First-principles data

Calculations on ZrCl4 [P2/c] with r²SCAN yield a V/N of 29.4 Å³/atom. In the lab, ZrCl4 (P2/c) shows a volume of 27.82 Å³/atom (diffraction).
Calculations on marcasite FeTe2 [Pnnm, No. 58] with HSE06 yield a calculated band gap of 1.32 eV. In the lab, it shows a band gap of 0.35 eV (electrical transport).
With vdW-DF2, we obtain for matlockite-type SrClF a bulk modulus of 50 GPa. In the lab, SrClF (P4/nmm) shows a bulk modulus of 53.7 GPa.
Calculations on orthorhombic TbMnO3 with PBEsol (remark: 4f moments left out) yield a Mn spin magnetic moment m_s of 2.94 μB. When it is measured, the ordered moment is 3.95 μB (for Mn, the largest moment in an elliptical cycloid, at 12 K, by neutron diffraction, on a powder).
With revTPSS, we obtain for monoclinic Cu2GeS3 a polycrystalline shear modulus G of 30.8 GPa, an E_iso of 81.4 GPa, a ν (polycrystalline) of 0.324, a second-order elastic constant C11 of 129 GPa, a second-order elastic constant C12 of 55.1 GPa and a second-order elastic constant C13 of 47.9 GPa.
With PBE, we obtain for orthorhombic CsSCN [Pnma, No. 62] (remark: from a calculation that gave no moduli) a second-order elastic constant C11 of 16.0 GPa, a second-order elastic constant C12 of 3.4 GPa, a second-order elastic constant C13 of 9.6 GPa, a second-order elastic constant C33 of 17.8 GPa, a second-order elastic constant C44 of 0.2 GPa and a second-order elastic constant C66 of 1.6 GPa.
Calculations on tetragonal CuFeS2 [I-42d, No. 122] with PBE+D3 (remark: D3 may have made this false; in its own antiferromagnetic order) yield a net magnetic moment μ of 0.00 Bohr magnetons per atom.
With optB86b-vdW, we obtain for tetragonal TbPO4 [I4_1/amd, No. 141] (remark: 4f levels left out) a calculated minimum vertical gap between the valence and conduction bands of 6.01 eV.